Computed values

HSE06 gives TaRhAl5 in P4/mmm, No. 123 an electronic density of states near the Fermi level (within about 0.2 eV) of 0.315 states/eV per atom. HLE17 gives ordered Zr0.75Ti0.25O2 in I-42m, No. 121 (biaxially strained by +0.8% in the (001) plane) a directional harmonic mean hole mass ⟨1/m_h*⟩⁻¹ of 1.916 mₑ. GLLB-SC gives In2Ga4TeS3Se2 in Cm, No. 8 a CBM effective mass of 0.30 mₑ. HSE06 predicts that RbKLiP in P21/m has a computed direct band gap of 1.698 eV. vdW-DF-cx gives SrBaSb in I4/mmm, No. 139 a computed energy band gap of 0.00 eV. r²SCAN0 gives AuGaSe2 in P-4m2, No. 115 (cell parameters taken from AgGaSe2) a computed energy band gap of 0.82 eV. r²SCAN gives LiIrSi2O6 in R3, No. 146 a compression modulus of 225 GPa. SOGGA11 gives Zr2N2Te in Immm, No. 71 a strong-absorption edge at α = 10 × 10⁴ cm⁻¹ of 2.299 eV, a reflectivity at 589 nm of 35.22 %, a n(589 nm) of 3.914, an extinction coefficient κ (λ = 589 nm) of 0.140, a n(193 nm) of 2.162 and an extinction coefficient κ (λ = 193 nm) of 1.564. r²SCAN gives VRuCoAg in Pmmm, No. 47 (remark: doubtful) a Poisson's ratio ν_H in the Hill approximation of 0.288, a polycrystalline longitudinal sound velocity of 5.389 km/s, a polycrystalline transverse sound velocity of 2.939 km/s and a Debye temperature from elastic constants of 406.5 K. HSE06 predicts that ScMnO3 in P21/c (remark: not the ground state) has a magnetic moment per atom of 0.80 μB/atom. PBEsol+SOC gives CdCoO2 in P4/nmm, No. 129 (remark: not the ground state) a magnetic moment per atom of 0.76 μB/atom. r²SCAN predicts that PbGe3 in P-4m2, No. 115 has an electronic density of states near the Fermi level (within about 0.2 eV) of 0.079 states/eV per atom. PET-OMat-S (machine-learned potential) predicts that Y2Sn3 in Cmcm, No. 63 has a formation energy of -0.51 eV per atom. HSE06 gives germanium carbide in P3m1, No. 156 a unit-cell parameter a of 3.223 Å, a c-axis lattice parameter of 36.91 Å, a density of 5.928 g/cm3, a nearest-neighbor distance averaged over all atoms of 1.974 Å, a shortest bond length from Ge to its first coordination sphere of 1.973 Å and a d_max from Ge to its first coordination shell of 1.983 Å. MACE-MPA-0 (machine-learned potential) gives Nb2S5 in Pmma, No. 51 (remark: without LO-TO splitting) a maximum zone-center phonon frequency (no LO-TO splitting) of 365 cm⁻¹. LDA gives Zr2FeAl3 in R-3m, No. 166 (parallel magnetic moments) a magnetic moment per atom of 0.17 μB/atom. PBEsol gives lanthanum disilicate in C2/m, No. 12 a formation energy of -3.18 eV per atom. In the lab, unstrained InSe (P63/mmc) shows a highest zone-centre phonon of 227 cm⁻¹ (micro-Raman at room temperature). rVV10 predicts that β-InSe in P63/mmc (+1% uniaxial strain along [0001]) (remark: without LO-TO splitting) has a maximum zone-center phonon frequency (no LO-TO splitting) of 212 cm⁻¹. revTPSS gives Rb3RhO4 in I4/mmm, No. 139 (under uniaxial strain of -3% in the [100] direction) an electronic density of states near the Fermi level (within about 0.2 eV) of 0.388 states/eV per atom, a spin polarization P close to the Fermi level of 99.55 % and a maximum spin magnetic moment on a single atom of 0.931 μ_B. CHGNet 0.3.0 (machine-learned potential) gives Ba5Hf4O13 in I4/mmm, No. 139 a mean atomic volume of 15.6 A^3/atom. r²SCAN+SOC gives Ca2MgGeN in P4/mmm, No. 123 a formation energy of -0.78 eV per atom. HSE06 gives Sn2SSeTe2 in P2, No. 3 a computed energy band gap of 1.15 eV. PBEsol gives BeCd3S4 in I-42m, No. 121 a Debye temperature from elastic constants of 279.6 K. PBEsol predicts that CsLiGeF6 in P312, No. 149 has a stiffness matrix element C33 of 51.79 GPa, a stiffness matrix element C44 of 13.12 GPa, a Poisson's ratio ν_H in the Hill approximation of 0.306, a polycrystalline longitudinal sound velocity of 3.514 km/s, a polycrystalline transverse sound velocity of 1.857 km/s and a Debye temperature from elastic constants of 241.8 K. Experimentally, unstrained EuAg2Si2 (I4/mmm) has a volume of 19.37 Å³/atom (diffraction). PET-OMat-S (machine-learned potential) gives EuAg2Si2 in I4/mmm, No. 139 (biaxially strained by +0.8% in the (110) plane) a mean atomic volume of 19.9 A^3/atom. HSE06 gives B2 TaRu (remark: doubtful: it includes the strain energy of another functional's geometry) a formation energy of -0.40 eV per atom. PBEsol predicts that MgPb3S4 in R-3m has a compression modulus of 64 GPa. PBEsol+DMFT predicts that ZrIr2Co in P4/mmm has a largest lasting magnetic moment of any d shell in the paramagnetic regime of 0.401 μ_B, a largest equal-time local magnetic moment of any d shell of 1.513 μ_B and a QP mass enhancement of 1.359. r²SCAN predicts that In2BiSe in Imma, No. 74 has a formation energy of -0.25 eV per atom. PBEsol+U predicts that K2PbMnV2O8 in P-3m1, No. 164 has a magnetic moment per atom of 0.36 μB/atom. As measured, Cu2ZnSiSe4 (wurtz-stannite, Pmn21) at ambient pressure has a smallest direct gap of 2.35 eV (300 K). MS-PBEl predicts that orthorhombic copper zinc silicon selenide (under an applied pressure of 2 GPa) has a computed direct band gap of 0.885 eV. TM predicts that Pt5Zn3 in Cmmm, No. 65 (remark: doubtful: it includes the strain energy of another functional's geometry) has a formation energy of -0.44 eV per atom.